Simulation summary

According to DFT (PBEsol), CrCo₂(010) surface (Cmcm) (d_slab = 19.1 Å) has a net magnetic moment of 0.21 μB/atom.

At the HSEsol level, a (112̄0) surface slab of Mn₂FeCo (approximately 7 Å thick, with Ni on the outermost Mn sites) shows a net magnetic moment of 2.75 μB/atom.

At the DFT (PBEsol) level, inverse Heusler Mn₂CoAl (remark: doubtful) shows a net magnetic moment of 0.50 μB/atom. Experimentally, Mn2CoAl (F-43m) has a net moment of 0.482 μB/atom (on a polycrystal).

According to HSE06 hybrid DFT, Y₂CoMnO₆(010) surface (P2₁/c) (d_slab = 8.3 Å) has a net magnetic moment of 0.60 μB/atom.

At the r2SCAN meta-GGA level, ScTi₂Fe₃(101) surface (P4/mmm) (d_slab = 11.2 Å) (remark: doubtful) shows a net magnetic moment of 0.38 μB/atom.

At the BEEF-vdW level, a 2D form of VSn₃SSe₇ (Cm) (thickness 1 layer) shows a net magnetic moment of 0.06 μB/atom.

According to r2SCAN+rVV10, Rb₂AgVSe₄(100) surface (Fddd) (d_slab = 7.4 Å) has a net magnetic moment of 0.10 μB/atom.

According to mBEEF, the (110) surface plane of K₂OsBr₆ (potassium hexabromoosmate(IV)) (C2/m) (d_slab = 11.7 Å) has a net magnetic moment of 0.22 μB/atom.

According to HSE06 hybrid DFT, the (010) surface of Mn2Co3Al (Cmmm) (17.8 Å film) has a net magnetic moment of 1.80 μB/atom.

According to HSE06 hybrid DFT, MnPtRhPd₆ (Cm) (remark: not the ground state) has a net magnetic moment of 0.93 μB/atom.

According to optB88-vdW, Y₃MnAl₃Ge₂(101̄0) surface (P6̄2m) (d_slab = 6.0 Å) (remark: not the ground state) has a net magnetic moment of 0.31 μB/atom.

At the DFT-LDA level, WFe₃(111) surface (Pm3̄m) (d_slab = 6.2 Å) shows a net magnetic moment of 0.44 μB/atom.

According to PBEsol+U, Ga2MnWO8 (Cmmm) has a net magnetic moment of 0.25 μB/atom.

According to optB88-vdW, L12 CoPt₃(111) surface (d_slab = 11.1 Å) has a net magnetic moment of 0.71 μB/atom.

At the HSE03 level, Hf₃TiCrN₄ (Cm) shows a net magnetic moment of 0.17 μB/atom.

At the HISS level, the (010) surface of Co2P2O7 (P21/c) (9.7 Å film) (remark: not the ground state) shows a net magnetic moment of 0.55 μB/atom.

According to r2SCAN meta-GGA, V₆WO₁₂ (R3̄) has a net magnetic moment of 0.63 μB/atom.

At the DFT (PBEsol) level, BaAg₂VS₄(010) surface (I222) (d_slab = 10.5 Å) shows a net magnetic moment of 0.12 μB/atom.

At the DFT (PBEsol) level, Fe₅CoPd₃Pt (Pmm2) shows a net magnetic moment of 1.71 μB/atom.

According to TM, K₂MnI₅(100) surface (I4mm) (d_slab = 8.3 Å) has a net magnetic moment of 0.50 μB/atom.

At the DFT (PBEsol) level, Rh4CoNi4 (I4/mmm) (remark: doubtful) shows a net magnetic moment of 0.00 μB/atom.

According to HISS, ZrMoO₄(100) surface (Cmmm) (d_slab = 6.7 Å) has a net magnetic moment of 0.33 μB/atom.

At the r2SCAN meta-GGA level, VMnCoSi(110) surface (F4̄3m) (d_slab = 7.9 Å) (remark: doubtful) shows a net magnetic moment of 0.13 μB/atom.

According to r2SCAN meta-GGA, RuTlF₆(112̄0) surface (R3̄m) (d_slab = 3.9 Å) has a net magnetic moment of 0.38 μB/atom.